MgMnF4 [Cmmm], on the lattice of MgCoF4 / LAK / maximum atom-resolved spin moment: 4.601 μB
ordered Cd3Sb1.5As0.5 [#166] / r2SCAN meta-GGA / density: 6.258 g/cm3 / average nearest-neighbor distance ⟨dNN⟩: 2.810 Å / lattice constant a: 9.277 Å / lattice parameter c: 11.91 Å / mean distance d_avg of the 8 nearest atoms from the Cd site: 3.114 Å
SbGaSe2Te, two-dimensional structure / DFT (PBEsol) (remark: doubtful) / electron affinity χ: 4.36 eV
NaY2FeO6 [R-3], +3% uniaxial strain along [0001] / DFT-LDA / magnetic moment per atom: 0.30 μB/atom
ordered In0.5Al0.25Ga0.25S0.25Se0.75 [#156], +0.8% uniaxial strain along [1-100] / DFT-LDA / calculated Eg (direct): 0.438 eV
SrTiO3 [#194], +2.4% biaxial strain in the (0001) plane / DFT (PBE) / harmonic average of the effective mass of holes over crystal directions: 1.483 m_0
WC-type NbN [#187] / DFT-LDA / cell volume per atom: 10.5 A^3/atom [experiment: volume 10.44 Å³/atom (diffraction)]
InGa2As3 [#156], +1.6% biaxial strain in the (10-10) plane, other dimensions held / DFT (PBEsol) / average nearest-neighbor distance ⟨dNN⟩: 2.505 Å / shortest center-to-vertex distance in the As coordination polyhedron: 2.475 Å / longest As–neighbour distance in the first coordination sphere: 2.666 Å
Sc3GaO6 [#146] / DFT (PBEsol) / calculated bandgap: 4.14 eV
zinc-blende InAs [F-43m], -3% biaxial strain in the (001) plane / HSE06 hybrid DFT / calculated bandgap: 0.46 eV [experiment: unstrained InAs (F-43m): band gap 0.36 eV]
NiMo [#221], on the lattice of NiFe / vdW-DF-cx / calculated bandgap: 0.00 eV
Nb2WO6 [#136] / PET-OMat-S (machine-learned potential) (remark: without LO-TO splitting) / highest optical phonon frequency at Γ: 825 cm⁻¹